First-principles data

Calculations on Nb$_3$FeRh$_2$ (P4/mmm, No. 123) with vdW-DF2 (remark: doubtful: it includes the strain energy of another functional's geometry) yield an E$_{form}$ of -0.12 eV per atom.

Calculations on BaTa2O6 (P-31m) with DD-r2SCANH yield a theoretical min. direct gap of 7.106 eV. Measurements on BaTa2O6 (tetragonal, P4/mbm) find a band gap of 3.8 eV.

With r2SCAN meta-GGA, we obtain for C40 vanadium disilicide (P6$_2$22, No. 180) (+2.4% [11$\bar{2}$0] uniaxial strain, lateral dimensions fixed) an electronic density of states near the Fermi level (within about 0.2 eV) of 0.532 states/eV per atom, an E$_{strained}$ − E$_{unstrained}$ of 8.448 meV/atom and an axial stress under uniaxial loading (tensile positive) of 8.785 GPa.

Calculations on Ti$_2$Ta$_3$ (R$\bar{3}$m, No. 166) with SevenNet-0 (machine-learned potential) yield an isotropic shear modulus μ (Hill approximation) of 8.80 GPa, a Hill Young's modulus E$_H$ of 25.88 GPa, an elastic stiffness c11 of 161.5 GPa, an elastic stiffness c12 of 144.5 GPa, an elastic stiffness c13 of 143.3 GPa and an elastic stiffness c33 of 167.6 GPa.

Calculations on K$_2$InH$_5$ (P4/mmm, No. 123) with PET-MAD-S 1.6+D3(BJ) (machine-learned potential) yield an isotropic shear modulus μ (Hill approximation) of 10.09 GPa, a Hill Young's modulus E$_H$ of 24.97 GPa, an elastic stiffness c11 of 27.40 GPa, an elastic stiffness c12 of 3.18 GPa, an elastic stiffness c13 of 9.44 GPa and an elastic stiffness c33 of 54.44 GPa.

With DFT (PBEsol), we obtain for Hf4P (Pm-3m) a polycrystalline Poisson's ratio ν (Hill average) of 0.291, a longitudinal sound speed in the polycrystalline material of 4.263 km s⁻¹, an isotropic aggregate V$_S$ of 2.314 km s⁻¹ and an elastic Debye temperature θ$_D$ of 274.3 K.

With rVV10, we obtain for alpha-PbO (P4/nmm) (-1.5% biaxial strain in the (110) plane) (remark: without LO-TO splitting) a highest Γ-point phonon frequency of 407 cm-1.

With PBEsol+SOC, we obtain for BaCoF6 (R-3m) a total magnetic moment per atom of 0.12 μB per atom.

With DFT (PBEsol), we obtain for hafnium dioxide (Pbca, No. 61) a lowest Γ-point phonon frequency excluding acoustic modes (imaginary reported as negative) of 77.14 cm-1, a mean electronic dielectric constant ε$_∞$ of 4.529 and a directionally averaged long-wavelength refractive index of 2.128. Measurements on HfO2 (phase not stated) find an electronic permittivity of 4 (refractive index squared) and a refractive index of 1.95 (infrared).

Calculations on Nb$_4$GaSi (I422, No. 97) (lattice parameters set to Zr$_4$GaSi values) with HSEsol+SOC yield an electronic density of states near the Fermi level (within about 0.2 eV) of 0.584 states/eV per atom.

Calculations on LiLaS2 (I41/amd) with DFT (PBEsol) yield a hole effective mass m$_h$* harmonically averaged over directions of 0.872 m_0, an isotropic shear modulus μ (Hill approximation) of 23.07 GPa, a Hill Young's modulus E$_H$ of 59.48 GPa, an elastic stiffness c11 of 118.6 GPa and an elastic stiffness c12 of 51.42 GPa.

Calculations on NbRh$_4$Al$_5$ (P4/mmm, No. 123) with DFT (PBEsol) yield an elastic stiffness c33 of 275.0 GPa, an elastic stiffness c44 of 124.8 GPa, a polycrystalline Poisson's ratio ν (Hill average) of 0.277, a longitudinal sound speed in the polycrystalline material of 6.567 km s⁻¹, an isotropic aggregate V$_S$ of 3.645 km s⁻¹ and an elastic Debye temperature θ$_D$ of 504.2 K.

Calculations on Sc$_3$In$_3$TiSe$_8$ (R$\bar{3}$m, No. 166) with PET-OMAD-S+D3(BJ) (machine-learned potential) (remark: without LO-TO splitting) yield a highest Γ-point phonon frequency of 302 cm-1.

Calculations on Zr4PtNi (P4/mmm) with DFT (PBEsol) yield a theoretical VBM–CBM gap of 0.00 eV.

Calculations on KAgC2 (P4/mmm) with HSE06 hybrid DFT yield a volume per atom of 24.7 Å3/atom.

With DFT (PBEsol), we obtain for Ga$_2$Al$_2$PSb$_3$ (R3m, No. 160) an E$_{form}$ of -0.14 eV per atom.

Calculations on Sr$_2$Ir$_2$GaSi (P4mm, No. 99) (lattice parameters set to Sr$_2$Ir$_2$GaGe values) with MS2 yield an electronic density of states near the Fermi level (within about 0.2 eV) of 0.481 states/eV per atom.

With HSE06 hybrid DFT, we obtain for Ni$_5$AuSn$_6$ (R$\bar{3}$, No. 148) ((0001) in-plane biaxial strain of -2.25%, no out-of-plane cell relaxation) an electronic density of states near the Fermi level (within about 0.4 eV) of 0.347 states/eV per atom, an E$_{strained}$ − E$_{unstrained}$ of 15.36 meV/atom and a direction-averaged in-plane stress σ$_{ip}$ (positive for tension) of -6.536 GPa.

Calculations on Sc$_2$Cu$_2$C (R$\bar{3}$m, No. 166) with r2SCAN meta-GGA yield a volumetric mass density of 4.966 g/cm^3, a mean nearest-neighbor separation of 2.311 Å, a cell parameter a of 3.305 Å, a c-axis length of 24.29 Å and an average distance from the Cu site to its 13 nearest neighbors of 2.986 Å.

With r2SCAN+SOC, we obtain for Ga$_2$Al$_3$As$_5$ (I$\bar{4}$m2, No. 119) a volume per atom of 22.8 Å3/atom.

With r2SCAN meta-GGA, we obtain for PdP$_2$O$_6$ (Pmna, No. 53) a volume per atom of 13.6 Å3/atom. Measurements on it find a volume of 13.41 Å³/atom (diffraction).

With r2SCAN meta-GGA, we obtain for InSbS$_4$ (C2/m, No. 12) a lowest Γ-point phonon frequency excluding acoustic modes (imaginary reported as negative) of 72.04 cm-1.

With DFT (PBEsol), we obtain for calcium tetrafluoroberyllate (I4$_1$/a, No. 88) ([110], [001] shear strain component = +3.6%) an E$_{strained}$ − E$_{unstrained}$ of 1.909 meV/atom and a τ of 1.574 GPa.

Calculations on HfSn$_3$Zr$_4$N$_2$ (Fmmm, No. 69) with MACE-MPA-0 (machine-learned potential) yield a lowest Γ-point phonon frequency excluding acoustic modes (imaginary reported as negative) of -79.76 cm-1.

Calculations on MgZn$_2$SSe$_2$ (I$\bar{4}$m2, No. 119) with PET-OMAD-S (machine-learned potential) (remark: without LO-TO splitting) yield a highest Γ-point phonon frequency of 334 cm-1.

With DFT (PBEsol), we obtain for Mg2HgZnSe4 (P-4m2) a bulk modulus of 52 GPa.

With HSE06 hybrid DFT, we obtain for ZrAuRh (I4mm, No. 107) a theoretical VBM–CBM gap of 0.00 eV.

Calculations on Ag$_2$ZnSiSSe$_3$ (Cm, No. 8) with HSE06 hybrid DFT yield a theoretical min. direct gap of 1.635 eV.

Calculations on KLaTe$_2$ (R$\bar{3}$m, No. 166) with DFT (PBEsol) yield a volume per atom of 37.7 Å3/atom. As measured, it has a volume of 38.36 Å³/atom (diffraction).

Calculations on AgP2 (P21/c) (+2% biaxial strain in the (100) plane, other dimensions held) with r2SCAN meta-GGA yield a mean nearest-neighbor separation of 2.319 Å, a minimum first-shell coordination distance d$_{min}$ of P of 2.215 Å and a longest P bond length in the first coordination shell of 2.711 Å.

Calculations on CrCu4 (C2/m) with vdW-DF3-opt1 yield an electronic density of states near the Fermi level (within about 0.4 eV) of 0.656 states/eV per atom.

Calculations on Ag$_2$CuSn (Pmmm, No. 47) with PET-OMat-S (machine-learned potential) yield a lowest Γ-point phonon frequency excluding acoustic modes (imaginary reported as negative) of 55.46 cm-1.